Calculated properties

With r2SCAN+rVV10, we obtain for K₂ZnPb in Cmcm a modulus of rigidity (G) of 8 GPa and an E of 22 GPa.

Calculations on BiTeI in Pnma with vdW-DF3-opt2 yield a volume of 36.5 Å³ per atom.

With r2SCAN, we obtain for Y₃UN₄ in I4/mmm a mass density of 7.93 g/cc, a decomposition energy (negative if stable) of 16 meV per atom and a cohesive energy (E_coh) of 6.48 eV/atom.

Calculations on Bi4NiCoO8 in P-1 with r2SCAN+U yield an enthalpy of formation of -1.26 eV/atom.

With r2SCAN+rVV10, we obtain for MoTe₂ in P31m an enthalpy of formation of -0.17 eV/atom. Experimentally, MoTe2 (P21/m) has a formation enthalpy of -84 kJ/mol (powder, 298.15 K, quoted from O'Hare and Hope).

Calculations on PdSeS in Cm with r2SCAN+rVV10 yield a magnetic moment of 0.00 μB/atom.

Calculations on DyMg₅ in P2₁/m with PBE yield a modulus of rigidity (G) of 15 GPa and an E of 41 GPa.

With r2SCAN+U, we obtain for LiVWCl6 in P312 a volume of 22.9 Å³ per atom.

With r2SCAN+U, we obtain for CoV₂O₆ in C2/c an enthalpy of formation of -2.05 eV/atom.

Calculations on KAgPO₄ in Pccm with r2SCAN yield a mass density of 3.30 g/cc, a decomposition energy (negative if stable) of 35 meV per atom and a cohesive energy (E_coh) of 4.42 eV/atom.

Calculations on Ba₂CdAs₂ in Ibam with r2SCAN+rVV10 yield a volume of 32.3 Å³ per atom. In experiments on Ba2CdAs2 (Cmc21), the volume is 32.18 Å³/atom (150 K, diffraction).

Calculations on LiSr₂In in Fm3̄m with r2SCAN (remark: the magnetic order is undecided) yield a magnetic moment of 0.03 μB/atom.